DFT results

When A15 Ti3Ir is calculated with BEEF-vdW, the mean atomic volume is 15.8 A^3/atom. Experiment gives it a volume of 15.64 Å³/atom (diffraction).
When VMoPd in P4/nmm is calculated with PET-OMAD-S (machine-learned potential), the lowest ω_opt(Γ) (< 0 if imaginary) is 95.03 cm-1.
When B2 MnRh (under biaxial strain of +2.4% in the (110) plane) is calculated with DFT-PBEsol, the mean atomic volume is 13.7 A^3/atom. As measured, unstrained MnRh (Pm-3m) has a volume of 14.10 Å³/atom (diffraction).
When trigonal CdZn3S3Te in P3m1, trigonal is calculated with HISS+SOC, the theoretical band gap is 0.30 eV.
We ran hybrid DFT (HSE06) on B1 indium(III) nitride (under biaxial strain of -0.8% in the (110) plane) and found that its theoretical E_g (direct) is 1.981 eV, its strain-induced change in total energy is 2.026 meV per atom and its average in-plane normal stress (+ tensile, − compressive) is -3.280 GPa. In the lab, unstrained InN (P63mc) shows a band gap of 0.7 eV (300 K, direct).
We ran DFT (r2SCAN) on rhombohedral In5Ga2P3As4 in R3m, rhombohedral and found that its formation energy is -0.36 eV/atom.
We ran DFT-PBEsol on rhombohedral Sc2PbHfO6 in R3, rhombohedral and found that its theoretical band gap is 3.12 eV.
We ran hybrid DFT (HSE06) on triclinic ZnTlAlSe3Te in P1, triclinic (under biaxial strain of -1% in the (001) plane) and found that its mean atomic volume is 27.7 A^3/atom.
We ran DFT (r2SCAN) on CrB-type YGe and found that its formation energy is -1.00 eV/atom.
When FePtNi10 in C2/m (-0.8% uniaxial strain along [010]) is calculated with DFT (r2SCAN), the maximum first-shell bond length around platinum is 2.545 Å and the average Poisson strain is 0.304 %.
When trigonal MgCdSSe in P3m1, trigonal (under biaxial strain of +3% in the (0001) plane) is calculated with DFT-PBEsol (remark: without LO-TO splitting), the highest optical phonon frequency at Γ is 310 cm-1.
When monoclinic Zn3SeTeS in Cc, monoclinic is calculated with DFT-PBEsol, the isotropic aggregate V_S is 2.339 km s⁻¹ and the Debye temperature derived from elastic moduli is 273.9 K.
When trigonal Fe3Al2Ge in P-3m1, trigonal (fixed Fe3Al2Si cell) is calculated with LDA (VWN), the magnetization M is 0.11 Bohr magnetons per atom.
We ran MACE-MPA-0 (machine-learned potential) on TaSnSe2 in P-6m2 and found that its Hill-averaged shear modulus G_H is 22.11 GPa, its Young's modulus (Voigt–Reuss–Hill average) is 59.01 GPa, its second-order elastic constant C11 is 116.3 GPa, its second-order elastic constant C12 is 39.56 GPa, its second-order elastic constant C13 is 25.39 GPa and its second-order elastic constant C33 is 122.2 GPa.
When orthorhombic In4AlP2N3 in Imm2, orthorhombic is calculated with PET-MAD-S 1.6 (machine-learned potential), the formation energy is -0.25 eV/atom.
We ran DFT-PBEsol on RbAgF2 in R-3m and found that its theoretical E_g (direct) is 3.490 eV.
We ran DFT (LDA) on tetragonal Hf2Au3Li in P4mm, tetragonal and found that its formation energy is -0.47 eV/atom.
We ran Stillinger-Weber (force field) on rhombohedral Cd4HgSe5 in R3m, rhombohedral (under 4 GPa) and found that its mean atomic volume is 25.9 A^3/atom.
When rhombohedral Hg4S3Te in R3m, rhombohedral is calculated with Stillinger-Weber (force field), the second-order elastic constant C44 is 18.52 GPa, the Poisson's ratio (Voigt–Reuss–Hill average) is 0.355, the v_L (polycrystal) is 3.280 km s⁻¹, the isotropic aggregate V_S is 1.554 km s⁻¹ and the Debye temperature derived from elastic moduli is 173.7 K.
We ran r²SCAN0 on tetragonal silver aluminium selenide (AgAlSe2) in P42/m, tetragonal and found that its mean atomic volume is 30.4 A^3/atom. Experiment gives AgAlSe2 (I-42d) a volume of 23.83 Å³/atom (diffraction).
We ran PET-MAD-S 1.6 (machine-learned potential) on orthorhombic W3VC4 in Amm2, orthorhombic (remark: without LO-TO splitting) and found that its highest optical phonon frequency at Γ is 730 cm-1.
We ran hybrid DFT (HSE06) on monoclinic K2CaPbO4 in P2/m, monoclinic and found that its theoretical E_g (direct) is 2.877 eV.
We ran DFT-PBEsol on hexagonal YHfN in P-6m2, hexagonal (remark: without LO-TO splitting) and found that its highest optical phonon frequency at Γ is 564 cm-1.
We ran TASK on orthorhombic HgCu2SiS2Se2 in Fmm2, orthorhombic and found that its harmonic mean of the directional hole effective masses is 0.454 m0.
We ran PET-OMAD-S (machine-learned potential) on galena (PbS) in Fm-3m (+2% biaxial strain in the (111) plane) (remark: without LO-TO splitting) and found that its highest optical phonon frequency at Γ is 75 cm-1. In the lab, unstrained PbS (Fm-3m) shows a highest zone-centre phonon of 65 cm⁻¹ (at 300 K).
We ran hybrid DFT (HSE06) on monoclinic In2GaAlP3Sb in Cm, monoclinic (under biaxial strain of +1% in the (001) plane) and found that its lattice constant a is 8.373 Å, its b-axis length is 8.300 Å, its unit-cell parameter c is 5.813 Å, its ρ_calc is 4.448 g/cc, its average distance from each atom to its closest neighbor is 2.483 Å and its shortest Al nearest-neighbour distance is 2.417 Å.
We ran HISS+SOC on orthorhombic Hf3CN2 in Immm, orthorhombic (fixed Hf3BN2 cell) and found that its theoretical band gap is 0.00 eV.
When rhombohedral Hg3Sn2Se2Te3 in R3m, rhombohedral is calculated with DFT (r2SCAN), the electronic DOS in a window of about ±0.2 eV centered on the Fermi energy is 0.276 states/eV per atom.
When cubic Ba2SrWO6 in Fm-3m, cubic is calculated with DFT (r2SCAN), the ε(0) is 91.6.
When beta-divanadium nitride is calculated with DFT (r2SCAN), the electronic DOS in a window of about ±0.4 eV centered on the Fermi energy is 0.576 states/eV per atom and the highest Γ-point phonon frequency of the simulation cell is 672.5 cm-1.
We ran DFT (r2SCAN) on tetragonal Sc4HfTiIn6 in I4/mmm, tetragonal (under biaxial strain of +0.75% in the (001) plane) and found that its lattice constant a is 4.464 Å, its unit-cell parameter c is 26.18 Å, its ρ_calc is 6.972 g/cc, its average distance from each atom to its closest neighbor is 3.107 Å, its shortest Hf nearest-neighbour distance is 3.075 Å and its maximum first-shell bond length around hafnium is 3.157 Å.
We ran SCAN+rVV10 on monoclinic La2TeSeS in P2/m, monoclinic and found that its La2Te2S–La2Se2S mixing energy (R-3m endmembers as reference) is 1.767 meV per atom.